LiAuAgAl in F-43m
functional: PBE+D3(BJ)
volume per atom: 15 Å³/atom

TiBiFe₂O₆ in R3, at 9 GPa
functional: PBE
volume per atom: 11 Å³/atom

CuAu-ordered GaAs₀.₅Sb₀.₅ in P-4m2, -0.5% strain applied along the [001] axis
functional: CHGNet 0.3.0+D3(BJ) (machine-learned potential)
volume per atom: 25 Å³/atom

MoSn₄S₁₀ in P-3m1
functional: rVV10
volume per atom: 23 Å³/atom

SnSi5 in C2/m, +3% biaxial strain in the (100) plane
functional: PET-MAD-S 1.6 (machine-learned potential)
volume per atom: 23 Å³/atom

ordered W₀.₅Mo₀.₅NBr in P-6m2
functional: rev-vdW-DF2
volume per atom: 15 Å³/atom

NbMo3S8 in Imm2
functional: r2SCAN+rVV10
volume per atom: 18 Å³/atom

ordered Ga₀.₆₂₅Sc₀.₃₇₅N in P3m1
functional: r²SCAN
volume per atom: 13 Å³/atom

In₂S₃ in R-3c, +1.6% (0001) biaxial strain
functional: MACE-MPA-0 (machine-learned potential)
volume per atom: 23 Å³/atom
lab value: unstrained In2S3 (R-3c): volume 21.83 Å³/atom (diffraction)

NiFe in Fmmm, -2% strain applied along the [100] axis
functional: EAM (force field)
volume per atom: 11 Å³/atom
lab value: unstrained NiFe (P4/mmm): volume 11.49 Å³/atom (diffraction)

Ge₂Si in I4/mmm
functional: LDA
volume per atom: 17 Å³/atom

Ba₂CuCrF₈ in Fmmm, -1.5% (100) biaxial strain
functional: PBE
volume per atom: 17 Å³/atom

ordered Ge₀.₆Si₀.₄ in R3m, +3% (100) biaxial strain
functional: PBEsol
volume per atom: 23 Å³/atom

rock-salt NaH, +2% (001) biaxial strain
functional: PET-OMat-S (machine-learned potential)
volume per atom: 14 Å³/atom
lab value: unstrained NaH (Fm-3m): volume 14.53 Å³/atom (diffraction)

LT-TiPtGe
functional: PET-MAD-S 1.6+D3(BJ) (machine-learned potential)
volume per atom: 17 Å³/atom

PtInTl in F-43m
functional: PET-OMAD-S (machine-learned potential)
volume per atom: 23 Å³/atom

RbFePBr in Cc, +2% strain applied along the [001] axis
functional: PBEsol
remark: doubtful
volume per atom: 27 Å³/atom

HfZr₂TaN₄ in P3m1, -1.5% (0001) biaxial strain
functional: PBE
volume per atom: 11 Å³/atom

HfN in P6₃/mmc
functional: LAK
volume per atom: 12 Å³/atom
lab value: HfN (Fm-3m): volume 11.53 Å³/atom (diffraction)

SnWO₅ in Pm, -2.4% strain applied along the [100] axis
functional: PBEsol
volume per atom: 13 Å³/atom

Ge9C in R3m
functional: GFN1-xTB (tight binding)
volume per atom: 22 Å³/atom

Rb₃PBr₆ in Fm-3m, at 1 GPa
functional: SevenNet-0 (machine-learned potential)
volume per atom: 37 Å³/atom

rutile NiF₂, +2.4% (001) biaxial strain
functional: PET-OMat-S (machine-learned potential)
volume per atom: 12 Å³/atom
lab value: unstrained NiF2 (P42/mnm): volume 11.11 Å³/atom (diffraction)

MgZnCl4 in P2/m
functional: PBE+D3(BJ)
volume per atom: 22 Å³/atom